Computed values

Task: estimate the HSE06@PBE result for 4H-SiC (biaxially strained by -2.4% in the (0001) plane).
Answer: calculated smallest direct gap 4.312 eV
In experiments on unstrained SiC (3C, F-43m), the smallest direct gap is 6.0 eV (298 K).

Task: estimate the PBE0@PBE result for Ba2ZrPbO6 (space group P4/mmm) (under uniaxial strain of +3% in the [001] direction, other dimensions fixed).
Answer: calculated smallest direct gap 2.463 eV

Q: What does HSE give for TiSn2S3Se3 (space group P3m1)?
A: The calculated smallest direct gap is 1.064 eV.

Q: What does HSE06@PBE give for δ-MgB2H8 (biaxially strained by +1% in the (100) plane)?
A: The calculated smallest direct gap is 6.669 eV.

Q: What does r²SCAN give for ordered PbS0.5Se0.5 (space group C2/m) (biaxially strained by +2% in the (001) plane)?
A: The calculated smallest direct gap is 0.759 eV.
Experimentally, unstrained PbS0.5Se0.5 (alloy, Fm-3m) has a band gap of 0.33 eV (300 K).

Task: estimate the HSE06@PBE result for ordered Ge0.5Si0.5O2 (space group P-6m2).
Answer: calculated smallest direct gap 6.233 eV

Task: estimate the HSE result for SnSi2O6 (space group C222).
Answer: calculated smallest direct gap 5.162 eV

Task: estimate the GGA-PBEsol result for defect chalcopyrite CdAl2Te4.
Answer: calculated smallest direct gap 1.605 eV

Task: estimate the GW (G0W0@PBEsol) result for cotunnite-type BaI2.
Answer: calculated smallest direct gap 5.084 eV

Task: estimate the GGA-PBEsol result for GaAlAsSb (space group R3m) (strained +1.5% in shear between [1-100] and [11-20]).
Answer: calculated smallest direct gap 0.320 eV

Task: estimate the HSE result for InGaAl2N4 (space group P3m1).
Answer: calculated smallest direct gap 2.554 eV

Q: What does HSE06@PBE give for wurtzite ZnTe (-2% uniaxial strain parallel to [0001])?
A: The calculated smallest direct gap is 2.155 eV.
As measured, ZnTe (P63mc) has a band gap of 2.3 eV (nanostructure, micro-photoluminescence of single nanowires at room temperature).

Q: What does HSE06@PBE give for CaAl2HfO6 (space group R32) (2.5 GPa)?
A: The calculated smallest direct gap is 5.870 eV.

Q: What does GGA-PBEsol give for Hf2ZrTiO8 (space group P2) (+0.8% uniaxial strain parallel to [001])?
A: The calculated smallest direct gap is 3.015 eV.

Q: What does vdW-DF2 give for Ba2BiTaO6 (space group R-3)?
A: The calculated smallest direct gap is 2.752 eV.
Experimentally, Ba2BiTaO6 (R-3) has a band gap of 3.2 eV (film, 40 nm, optical absorption).

Task: estimate the r²SCAN result for hexagonal diamond Si.
Answer: calculated smallest direct gap 1.384 eV
Measurements on Si (phase not stated) find a smallest direct gap of 3.4 eV (4 K).